First-principles data

Compound & Space group & Theory & Average volume per atom [Å³ per atom] & expt. \\
\hline
Mg₂ZrCu & P4/mmm & r²SCAN & 18.8 & - \\
Ag2GeSeS2 & Imm2 & r²SCAN+rVV10 & 23.1 & - \\
B2 CuZn & - & r²SCAN & 12.4 & volume 12.77 Å³/atom (diffraction) \\
Th₂Mo₂C₃ & C2/m & r²SCAN & 16.0 & - \\
Zn₁₁SnW₁₂O₄₈ & C2 & r²SCANh & 11.1 & - \\
ZrP2O7 & Pa-3 & r²SCAN & 15.2 & volume 14.02 Å³/atom (diffraction) \\
Ti₄Nb₃Mo₂ & P1̄ & r²SCAN & 16.9 & - \\
CsUO₃F & P2₁/m & r²SCAN & 19.1 & - \\
Sc₄Pd₃In & R3̄m & r²SCAN & 19.0 & - \\
L12 Mn3Ge & Pm-3m & r²SCAN & 13.8 & - \\
Mg₃P₂ & P3̄m1 & r²SCAN+rVV10 & 19.3 & Mg3P2 (Pn-3m): volume 20.75 Å³/atom (diffraction) \\
Ac3CoO6 & P21/c & r²SCAN+U & 15.9 & - \\
Zn2Zr3O8 & P4332 & HSE & 12.8 & - \\
ScWO₄ & P1̄ & r²SCAN & 11.5 & - \\
ordered GeTe₀.₂₅Se₀.₇₅ & Pmn2₁ & r²SCAN+rVV10 & 24.2 & - \\
Tl₂Nb₃S₆ & R32 & r²SCAN & 21.9 & - \\
Sc₃₁SbO₃₂(O₂)₁₆ & Cm & r²SCAN & 10.6 & - \\
Zn8Al15MoO32 & R-3m & r²SCANh & 9.5 & - \\
Ba3Pd6In5 & Pmmn & r²SCAN & 26.0 & - \\
YCuAsO & P4/nmm & HSE & 16.5 & - \\
Ca₃Al₂Ge₃ & Pnma & r²SCAN & 22.8 & - \\
Ca₂Pd₂In & C2/c & r²SCAN+rVV10 & 22.6 & - \\
Ca₃In₂Ge₃ & Pnma & r²SCAN & 25.0 & - \\
VO2(M1) & P21/c & r²SCAN+U & 9.9 & volume 9.84 Å³/atom (diffraction) \\
Sr₂Rh₂Ga & C2/c & r²SCAN & 22.9 & - \\
Li₃CrV₂O₆ & C2/m & r²SCAN & 8.8 & - \\
α-YSF & P4/nmm & r²SCAN & 16.2 & YSF (P63/mmc): volume 19.75 Å³/atom (diffraction) \\
RuGe₅₃ & F4̄3m & r²SCAN & 22.8 & - \\
BaMg₉Ag₂ & I4₁/amd & r²SCAN & 24.0 & - \\
Li₂CuAs & P6₃/mmc & optB86b-vdW & 14.8 & - \\
Al₇CrTa₁₆O₄₈ & Fmmm & r²SCAN & 10.8 & - \\
Ge₃As₂Se₆ & R3̄m & vdW-DF3-opt2 & 22.6 & - \\